geikielite (MgTiO₃) in R3̄, (101̄7) face / r2SCAN+U / surface energy: 1.20 J/m2
tetragonal intermetallic MnFeSn₄ in I422 / r2SCAN, from the optical spectrum / plasma energy of the free electrons: 3.02 eV
TaFeAs in Pnma, (013) surface / r²SCAN / work function: 4.20 eV
Zn5SeS4 in I-4, temperature: 900, bands: hse06, carriers: electrons, doping: 19 / strained cells' stresses (r2SCAN) / longitudinal modulus, as AMSET was given it: 122 GPa
Zn2GaO2N in P63mc / HSE06 / theoretical least direct gap: 2.46 eV / theoretical band gap with spin-orbit coupling: 2.45 eV / density: 5.82 g/cm³ / energy above competing phases: 4 meV/atom
monoclinic KMn₃O₆ (potassium manganese oxide) in Cm / r2SCAN+U / volume: 14.1 Å³/atom
monoclinic CuNbO₃ (copper niobium oxide) in C2/m / r2SCANh / theoretical least direct gap: 2.04 eV / density: 4.96 g/cm³; vs lab value: smallest direct gap 2.09 eV (powder, diffuse reflectance)
NaGeSbO5 in C2/c / HSE06 / theoretical band gap: 4.18 eV
chalcopyrite BeSiSb2 in I-42d / Boltzmann equation in r2SCAN+rVV10 / share of the lattice thermal conductivity that is tunnelling between modes at 300 K by the Boltzmann equation in r2SCAN: 0.16 % / ratio of the best direction's lattice thermal conductivity to the worst's at 300 K by the Boltzmann equation in r2SCAN: 1.07 / lattice thermal conductivity in its worst direction at 300 K by the Boltzmann equation in r2SCAN: 77.02 W/(m K) / mean width of the phonons, as a share of their frequency, at 300 K by the Boltzmann equation in r2SCAN: 0.15 % / mean lattice thermal conductivity at 300 K by the Boltzmann equation in r2SCAN: 80.38 W/(m K)
ScInO3 in P63cm / r²SCAN / density: 5.47 g/cm³ / energy above competing phases: 123 meV/atom / cohesive energy: 5.72 eV/atom
monoclinic Y₂FeCrO₆ (yttrium iron chromium oxide) in P2₁/c, temperature: 300 / HSE06 / share of the heat-carrying phonons' scattering that is by four-phonon collisions at 300 K by the Boltzmann equation in HSE06: 7.7 % / free path beyond which half of the heat is carried at 300 K by the Boltzmann equation in HSE06: 52.0 nm
TiS3 in P21/m, (10-3) surface / r2SCAN+D4 / surface energy: 0.28 J/m2